1. Sn2Ge3Si3 (space group P3m1), at 8 GPa: GFN1-xTB (tight binding) (remark: without LO-TO splitting) highest phonon wavenumber at q = 0 (without LO–TO splitting) 513 cm⁻¹
2. cubic ordered InSe0.75S0.25 (space group Pm-3m), uniaxially strained by +3% along [111]: PET-OMat-S (machine-learned potential) (remark: without LO-TO splitting) highest phonon wavenumber at q = 0 (without LO–TO splitting) 126 cm⁻¹
3. tetragonal Ca2Cu3O4Cl2 (space group I4/mmm): SevenNet-0 (machine-learned potential) (remark: without LO-TO splitting) highest phonon wavenumber at q = 0 (without LO–TO splitting) 589 cm⁻¹
4. GeCuPF (space group P4/mmm): PET-MAD-S 1.6 (machine-learned potential) (remark: without LO-TO splitting) highest phonon wavenumber at q = 0 (without LO–TO splitting) 439 cm⁻¹
5. beta-GaN, keeping the AlN lattice: PBE+D3 (remark: without LO-TO splitting) highest phonon wavenumber at q = 0 (without LO–TO splitting) 608 cm⁻¹ [experiment: unstrained GaN (F-43m): highest zone-centre phonon = 552 cm⁻¹]
6. Mg2CdZnO4 (space group Pm): AM05 (remark: without LO-TO splitting) highest phonon wavenumber at q = 0 (without LO–TO splitting) 574 cm⁻¹
7. tetragonal ZrTaC2 (space group P4/mmm), sheared by +4.5% between the [001] and [110] axes: PET-OMAD-S (machine-learned potential) (remark: without LO-TO splitting) highest phonon wavenumber at q = 0 (without LO–TO splitting) 649 cm⁻¹
8. monoclinic ZrTi2PdSi4 (space group Pm): PET-OMat-S (machine-learned potential) (remark: without LO-TO splitting) highest phonon wavenumber at q = 0 (without LO–TO splitting) 406 cm⁻¹